* RbYSSe [R3m]: GW (G0W0 from r2SCAN) calculated band gap 3.61 eV
* SrCdO2 [R-3m]: PBE0 calculated band gap 3.81 eV
* Mg2CdZn3Te6 [P3m1], +2.4% biaxial strain in (0001), no Poisson relaxation: mTASK calculated band gap 2.39 eV
* full-Heusler LiPd2Si: HISS calculated band gap 0.00 eV
* barium indium oxide [I-42m]: hybrid DFT (HSE06) calculated band gap 3.02 eV [measured: Ba2In2O5 (Ima2): optical gap 2.94 eV (at an unstated temperature, by diffuse reflectance spectroscopy, on a polycrystal)]
* iodine(I) bromide [P21/c], under 4 GPa: DFT (LDA) calculated band gap 0.97 eV
* NaInS2 [R-3m]: DFT (PBEsol) calculated band gap 1.78 eV [measured: band gap 2.3 eV]
* Pb4SSe2Te [R3m], +3% biaxial strain in (11-20), no Poisson relaxation: vdW-DF-C09 calculated band gap 0.59 eV
* InAl5 [P4/mmm]: hybrid DFT (HSE06) calculated band gap 0.00 eV
* Cs3Tl2InO6 [C2/m]: DFT (r2SCAN) calculated band gap 1.63 eV
* SrTiSb [I4/mmm], +0.5% isotropic strain within the (110) plane: hybrid DFT (HSE06) calculated band gap 0.00 eV
* Zr2CN4 [P-3m1]: hybrid DFT (HSE06) calculated band gap 3.04 eV